PBE+D3(BJ) run on monoclinic ordered W₀.₅Mo₀.₅Te₂ (space group #8), two-dimensional (2D) nanosheet, number of layers: 1 finished: cleavage energy = 0.59 J m-2
PBE+D3(BJ) run on monoclinic MoSeTe (space group #8), two-dimensional (2D) nanosheet, number of layers: 1 finished: mean nearest-neighbor separation = 2.589 Å, separation of the outermost nuclei along the surface normal = 3.769 Å, unit-cell parameter a = 3.383 Å, b = 5.839 Å
DFT-PBEsol run on trigonal ZnMg₂O₃ (space group #164) finished: volume per atom = 9.5 Å³ per atom
PBE+D3(BJ) run on rhombohedral ZnSnTe₂ (space group #160), two-dimensional (2D) nanosheet, number of layers: 1 finished: effective mass of electrons = 0.32 mₑ
SevenNet-l3i5+D3(BJ) (machine-learned potential) run on tetragonal ordered Zr₀.₅Ti₀.₅O₂ (space group #119), (100) surface plane, t_film = 5.8 Å finished: surface energy = 0.94 J m-2
PBE+D3(BJ) run on AgP2SbSe6 (space group C2), sheet, 2 layers finished: electron affinity χ = 4.34 eV
DFT-PBEsol run on orthorhombic RuTiO₄ (space group #65), (100) surface plane, t_film = 9.7 Å finished: surface energy = 1.20 J m-2
SevenNet-0+D3(BJ) (machine-learned potential) run on monoclinic SnZrS₄ (space group #10), two-dimensional (2D) nanosheet, number of layers: 1 finished: E_f = -1.00 eV per atom
DFT-PBEsol run on tetragonal ordered Hf₀.₅Zr₀.₅GeS (space group #99), V_{Hf}⁰, 24-atom simulation cell, with respect to the elemental phases (remark: doubtful: it includes the strain energy of another functional's geometry) finished: E_f = 3.34 eV
revPBE run on HfS₂, two-dimensional (2D) nanosheet finished: calculated energy gap = 1.38 eV
DFT (LDA) run on 3C-SiC (space group F-43m), (110) surface, 9.3 Å film, hydrogen-capped (remark: doubtful: it includes the strain energy of another functional's geometry) finished: surface energy γ relative to the bulk crystal and gas-phase H₂ = -0.182 J m-2
HSE06@PBE run on Bi2Te2S (space group R3m), sheet, 1 layer (remark: doubtful) finished: electron affinity χ = 3.86 eV
PET-MAD-S 1.6 (machine-learned potential) run on trigonal NbTaC (space group #156), (112̄0) surface plane, t_film = 6.3 Å finished: surface energy = 3.59 J m-2
DFT-PBE run on güggenite (Cu₂MgO₃), (010) surface plane, t_film = 4.8 Å finished: calculated energy gap = 0.00 eV [measured: bulk Cu2MgO3 (Pmmn): band gap 1.0 eV]
DFT (LDA) run on triclinic ordered MgSn₀.₂₅Ge₀.₂₅Si₀.₅N₂ (space group #1) finished: volume per atom = 11.6 Å³ per atom
DFT-HSE06 run on GeSi2N4 (space group P21/m) finished: calculated largest energy gap near the Fermi level = 5.496 eV, calculated highest occupied to lowest unoccupied eigenvalue gap = 5.496 eV
DFT-PBE run on tetragonal ZrO₂ finished: E_f = -3.40 eV per atom [measured: ZrO2 (P21/c): formation enthalpy -1101 kJ/mol (at 298.15 K)]
DFT-PBEsol run on InGaO3 (space group Cm), neutral In vacancy (6-fold site), 30-atom cell finished: calculated largest energy gap near the Fermi level = 0.620 eV, calculated highest occupied to lowest unoccupied eigenvalue gap = 0.224 eV [measured: undoped InGaO3 (β-Ga2O3 type, C2/m): band gap 3.3 eV (approximate)]
MACE-MPA-0 (machine-learned potential) run on CdZnAl3GaO8 (space group R3m) finished: volume per atom = 10.5 Å³ per atom
DFT-PBEsol run on tetragonal BiBaO₂Br (space group #107), (100) surface plane, t_film = 4.1 Å finished: VBM depth below vacuum = 5.56 eV
DFT-PBE run on orthorhombic VTiW₂O₈ (space group #71), Ti_{W}⁰, 36-atom simulation cell, with respect to the elemental phases (remark: not the ground state) finished: E_f = -2.99 eV
HSE06@PBE run on trigonal ordered Mg₀.₅Cd₀.₅Te (space group #156), (112̄0) surface plane, t_film = 4.6 Å finished: VBM depth below vacuum = 6.29 eV
PET-OMat-S (machine-learned potential) run on rhombohedral ordered Sc₀.₅Al₀.₅N (space group #166), (112̄0) surface plane, t_film = 4.5 Å finished: surface energy = 2.76 J m-2
DFT-PBE run on CoPdSi2 (space group P21/m) finished: volume per atom = 13.3 Å³ per atom
DFT-r2SCAN run on monoclinic Cu₂GeS₃, (010) surface plane, t_film = 11.1 Å (remark: doubtful: it includes the strain energy of another functional's geometry) finished: surface energy = 0.48 J m-2
DFT-HSE06 run on orthorhombic SnTiZr₂N₄Cl₄ (space group #42), two-dimensional (2D) nanosheet, 3-layer-thick film (remark: doubtful) finished: electron affinity χ = 4.89 eV
DFT-PBEsol run on CaGa (space group Cmcm) finished: volume per atom = 25.0 Å³ per atom
HSE06@PBE run on orthorhombic Si₃GeSn₂ (space group #44), (100) surface plane, 8.2-Å-thick slab passivated with hydrogen finished: electron affinity χ = 3.31 eV
DFT-r2SCAN run on tetragonal Sn₄PdFe (space group #97) (remark: doubtful: it includes the strain energy of another functional's geometry) finished: E_f = -0.01 eV per atom
DFT-PBEsol run on monoclinic ordered Hf₀.₅Ti₀.₅O₂ (space group #11) finished: unit-cell parameter a = 6.190 Å, b = 3.858 Å, c = 9.281 Å, theoretical density = 4.353 g/cm3, mean nearest-neighbor separation = 1.882 Å, lattice parameter β (conventional cell) = 91.42 deg [measured: Hf0.5Ti0.5O2 (Pbcn): density 7.21 g/cm³]
PBE+D3(BJ) run on hexagonal SbNbS₄ (space group #187), W_{Nb}, 1 in every 4 substituted finished: DOS within ~0.4 eV of EF = 0.479 states/eV per atom
DFT (LDA) run on Ag3O4 (space group P21/c) (remark: doubtful) finished: DOS within ~0.4 eV of EF = 0.416 states/eV per atom